Hf3Ti2NbN6 in #38, +1.5% uniaxial strain along [100]; DFT (PBEsol); mean atomic volume 10.8 Å³/atom
Mo3TaS8 in #187; PBE+D3(BJ); mean atomic volume 17.6 Å³/atom
GeO2 in #141; GW (G0W0@PBEsol); theoretical E_g^dir 5.185 eV; vs lab value: GeO2 (rutile, P42/mnm): band gap 4.6 eV (single crystal, spectroscopic ellipsometry)
NaInS2 in #166, -1.2% biaxial strain in the (0001) plane; DFT-LDA; elastic strain energy 2.549 meV atom⁻¹; direction-averaged in-plane stress σ_ip (positive for tension) -1.715 GPa
Ti5VO10 in Amm2, +2% biaxial strain in the (001) plane; DFT (PBEsol); length of lattice vector a 10.03 Å; b 3.858 Å; cell parameter along the c axis 9.420 Å; theoretical density 4.102 g/cm³; average distance from each atom to its closest neighbor 1.927 Å; distance from vanadium to the closest atom in its first coordination shell 1.939 Å
Ge2SbGaTe5 in P3m1, +3% biaxial strain in the (0001) plane, other dimensions held; r2SCAN+rVV10; theoretical band gap 0.00 eV
CaMg2Sb2 in P-3m1, +1.5% biaxial strain in the (0001) plane, other dimensions held; PET-OMAD-S+D3(BJ) (machine-learned potential); elastic strain energy 4.266 meV atom⁻¹; direction-averaged in-plane stress σ_ip (positive for tension) 1.654 GPa
pyrochlore Cd2Ta2O7; DFT (PBEsol); formation energy from the elements -2.29 eV per atom
BaSrTi2O6 in Amm2, +3% biaxial strain in the (001) plane; DFT (PBE); mean atomic volume 13.5 Å³/atom
InBBi2 in R3m; PET-OMAD-S (machine-learned potential); mean atomic volume 26.5 Å³/atom
SnSi3O8 in #71; MACE-MPA-0 (machine-learned potential); softest optical mode frequency at q = 0 (negative if unstable) 26.96 cm⁻¹
K2AgCoF6 in Fm-3m, +1% biaxial strain in the (001) plane; DFT (PBE) (remark: doubtful: the cells may differ in a second way, such as a distortion that only some of them made, so their differences needn't come from the stated change); density of states within about 0.2 eV of the Fermi energy 0.683 states/eV per atom; spin polarization around the Fermi energy -57.65 %; highest spin magnetic moment among all atomic sites 2.703 μ_B; elastic strain energy -5.492 meV atom⁻¹; direction-averaged in-plane stress σ_ip (positive for tension) 0.613 GPa
epsilon-NbN, started as P63/mmc (form 1); r2SCAN meta-GGA; density of states within about 0.2 eV of the Fermi energy 0.668 states/eV per atom
Cd4HgS5 in #156; DFT (PBEsol); m_h* (harmonic average over directions) 0.254 m_e
4H-SiC, +2.25% biaxial strain in the (0001) plane, other dimensions held; PET-OMat-S (machine-learned potential) (remark: without LO-TO splitting); top zone-centre optical mode 868 cm⁻¹; vs lab value: unstrained SiC (3C (zinc blende), F-43m): highest zone-centre phonon 797.5 cm⁻¹ (292 K, FTIR reflectance)
CrTaO4 in Cmmm, -3% biaxial strain in the (001) plane, other dimensions held; r2SCAN meta-GGA; highest spin magnetic moment among all atomic sites 2.834 μ_B
cubic perovskite CsPbBr3; HSE06@PBE; theoretical E_g^dir 1.980 eV
Sc4In2GaAlN8 in #8, +3% uniaxial strain along [010]; DFT (PBEsol) (remark: doubtful); electron band mass 0.44 m_e
RuWCN in #187; DFT (PBE); density of states within about 0.2 eV of the Fermi energy 0.653 states/eV per atom
Cs4SnS4 in #215; DFT (PBE) (remark: without LO-TO splitting); top zone-centre optical mode 308 cm⁻¹
tetragonal ZrOS in #129, -3% uniaxial strain along [110], other dimensions held; DFT-LDA; theoretical band gap 0.42 eV
PtNiAgCu5 in #25; SevenNet-0 (machine-learned potential); formation energy from the elements 0.00 eV per atom
MgIn3 in Pm-3m; DFT (PBE); mean atomic volume 25.0 Å³/atom
TaTiC2 in #166; PW91; density of states within about 0.2 eV of the Fermi energy 0.304 states/eV per atom; average electron speed at the Fermi level 6.598 10⁵ m/s
Hf2Se3Te, two-dimensional structure; DFT (PBEsol) (remark: doubtful); density of states within about 0.2 eV of the Fermi energy 0.122 states/eV per atom
Ag2Cu3NiSn2 in #38; DFT (PBE); density of states within about 0.2 eV of the Fermi energy 0.398 states/eV per atom
RbZn2Al2 in #139; DFT-LDA; mean atomic volume 21.8 Å³/atom
TaNbSe8 in #89; MACE-MPA-0 (machine-learned potential); modulus of rigidity (Hill average) 32.14 GPa; E_VRH 79.63 GPa; C11 109.6 GPa; C12 32.61 GPa; C13 15.52 GPa; C33 111.7 GPa
SiO2 in #227, at 4.5 GPa; non-SCC DFTB (tight binding); mean atomic volume 15.8 Å³/atom; vs lab value: SiO2 (Fd-3m) at ambient pressure: volume 15.04 Å³/atom (diffraction)
W3O5Se4 in #38, at 2 GPa; rev-vdW-DF2; mean atomic volume 21.1 Å³/atom
Sr2HgCrS4 in #123, +4.5% shear strain between [001] and [100]; MACE-MPA-0 (machine-learned potential); elastic strain energy -1.546 meV atom⁻¹; stress in shear -0.030 GPa
CoSnS3 in #161, spins ferromagnetic; HSE06 hybrid DFT; magnetic moment per atom 0.20 Bohr magnetons per atom